First-principles data

HSE06, on the structure from r2SCAN, of the electrons alone, at long wavelengths run on Na3TaO4 in C2/m finished: n (HSE06) = 1.606, birefringence Δn calculated with HSE06 = 0.063
HSE06, on the structure from r2SCAN+D4, of the electrons alone, at long wavelengths run on beta-GaO(OH) finished: n (HSE06) = 1.879, birefringence Δn calculated with HSE06 = 0.021 [observed: GaO(OH) (orthorhombic, Pnma): refractive index 1.84 (single value)]
HSE06, on the structure from r2SCAN+rVV10, of the electrons alone, at long wavelengths run on beta-Pb3(PO4)2 in R-3m finished: n (HSE06) = 2.039, birefringence Δn calculated with HSE06 = 0.023 [observed: Pb3(PO4)2 (C2/c): refractive index 1.97]
HSE06, on the structure from r2SCAN, of the electrons alone run on β-LuBO3 finished: n (HSE06) = 1.765, birefringence Δn calculated with HSE06 = 0.079
HSE06, on the structure from r2SCAN, of the electrons alone, at long wavelengths run on Rb2WMo2O10 in P2_12_12_1 finished: n (HSE06) = 1.792, birefringence Δn calculated with HSE06 = 0.169
HSE06, on the structure from r2SCAN, of the electrons alone, at long wavelengths run on Na3PO4 in Pnma finished: n (HSE06) = 1.481, birefringence Δn calculated with HSE06 = 0.005 [observed: Na3PO4 (P-421c): refractive index 1.508 (at 589 nm, greatest principal value)]
HSE06, on the structure from r2SCAN, of the electrons alone, at long wavelengths run on VO2F in Cc finished: n (HSE06) = 2.084, birefringence Δn calculated with HSE06 = 0.422
HSE06, on the structure from r2SCAN+rVV10, of the electrons alone, at long wavelengths run on Na2LiSbSe3 in P2_13 finished: n (HSE06) = 2.407, birefringence Δn calculated with HSE06 = 0.000
HSE06, on the structure from r2SCAN, of the electrons alone, at long wavelengths run on Rb3LuGe3O9 in P1 finished: n (HSE06) = 1.651, birefringence Δn calculated with HSE06 = 0.019
HSE06, on the structure from r2SCAN+rVV10, of the electrons alone, at long wavelengths run on KAsF6 in F-43m finished: n (HSE06) = 1.332, birefringence Δn calculated with HSE06 = 0.000
HSE06, on the structure from r2SCAN, of the electrons alone, at long wavelengths run on CsTaB2O6 in Pmn2_1 finished: n (HSE06) = 1.752, birefringence Δn calculated with HSE06 = 0.017
HSE06, on the structure from r2SCAN, of the electrons alone, at long wavelengths run on zircon-type LuPO4 in I41/amd finished: n (HSE06) = 1.749, birefringence Δn calculated with HSE06 = 0.089 [observed: refractive index 1.675 (at 589 nm, in the basal plane)]
HSE06, on the structure from r2SCAN, of the electrons alone, at long wavelengths run on Li2CN2 in I4/mmm finished: n (HSE06) = 1.616, birefringence Δn calculated with HSE06 = 0.424
HSE06, on the structure from r2SCAN+rVV10, of the electrons alone, at long wavelengths run on PbCuSeF in P4/nmm finished: n (HSE06) = 2.877, birefringence Δn calculated with HSE06 = 0.561
HSE06, on the structure from r2SCANh, of the electrons alone, at long wavelengths run on K2ThAs2O6 in R-3m finished: n (HSE06) = 1.786, birefringence Δn calculated with HSE06 = 0.226
HSE06, on the structure from r2SCAN+rVV10, of the electrons alone, at long wavelengths run on NaPF6 in P63 finished: n (HSE06) = 1.287, birefringence Δn calculated with HSE06 = 0.005
HSE06, on the structure from r2SCAN+rVV10, of the electrons alone, at long wavelengths run on Na4Si3B3O12Cl in P-43n finished: n (HSE06) = 1.519, birefringence Δn calculated with HSE06 = 0.000
HSE06, on the structure from r2SCAN+rVV10, of the electrons alone, at long wavelengths run on Cs3Sc3Hf2S10 in Cm finished: n (HSE06) = 2.186, birefringence Δn calculated with HSE06 = 0.384
HSE06, on the structure from rev-vdW-DF2, of the electrons alone, at long wavelengths run on NaSrN in P4/nmm finished: n (HSE06) = 2.425, birefringence Δn calculated with HSE06 = 0.120
HSE06, on the structure from r2SCAN+rVV10, of the electrons alone, at long wavelengths run on K2TiS3 in C2/c finished: n (HSE06) = 2.118, birefringence Δn calculated with HSE06 = 0.527
HSE06, on the structure from r2SCAN+rVV10, of the electrons alone, at long wavelengths run on Li4Al3Si3O12Cl in P-43n finished: n (HSE06) = 1.524, birefringence Δn calculated with HSE06 = 0.000
HSE06, on the structure from r2SCAN+rVV10, of the electrons alone, at long wavelengths run on TlAu(SeO4)2 in C2/m finished: n (HSE06) = 1.945, birefringence Δn calculated with HSE06 = 0.322
HSE06, on the structure from r2SCAN+rVV10, of the electrons alone, at long wavelengths run on NaAg3Sc4S8 in P-3m1 finished: n (HSE06) = 2.668, birefringence Δn calculated with HSE06 = 0.050
HSE06, on the structure from r2SCAN+rVV10, of the electrons alone, at long wavelengths run on K2NaAlF6 in Fm-3m finished: n (HSE06) = 1.387, birefringence Δn calculated with HSE06 = 0.000 [observed: refractive index 1.376 (at 589 nm)]
HSE06, on the structure from r2SCAN, of the electrons alone, at long wavelengths run on CaLuO(BO3) in P21/m finished: n (HSE06) = 1.741, birefringence Δn calculated with HSE06 = 0.063
HSE06, on the structure from r2SCAN, of the electrons alone, at long wavelengths run on VH2BO5 in Cc finished: n (HSE06) = 1.946, birefringence Δn calculated with HSE06 = 0.195
HSE06, on the structure from r2SCAN, of the electrons alone, at long wavelengths run on Cs6W2MoO12 in Fddd finished: n (HSE06) = 1.575, birefringence Δn calculated with HSE06 = 0.033
HSE06, on the structure from r2SCAN+rVV10, of the electrons alone, at long wavelengths run on InSn2Cl5 in P2_1/c finished: n (HSE06) = 2.177, birefringence Δn calculated with HSE06 = 0.101
HSE06, on the structure from r2SCAN+rVV10, of the electrons alone, at long wavelengths run on rhombohedral GeTe finished: n (HSE06) = 5.645, birefringence Δn calculated with HSE06 = 0.646 [observed: refractive index 6 (polycrystal, 298 K, zero-frequency limit, electronic part only)]
HSE06, on the structure from r2SCAN+rVV10, of the electrons alone, at long wavelengths run on RbB2F7 in C2 finished: n (HSE06) = 1.306, birefringence Δn calculated with HSE06 = 0.014
HSE06, on the structure from r2SCAN+rVV10, of the electrons alone, at long wavelengths run on KAg2P in P4/nmm finished: n (HSE06) = 2.736, birefringence Δn calculated with HSE06 = 0.891
HSE06, on the structure from r2SCAN, of the electrons alone, at long wavelengths run on Rb2HfO3 in Cmcm finished: n (HSE06) = 1.693, birefringence Δn calculated with HSE06 = 0.068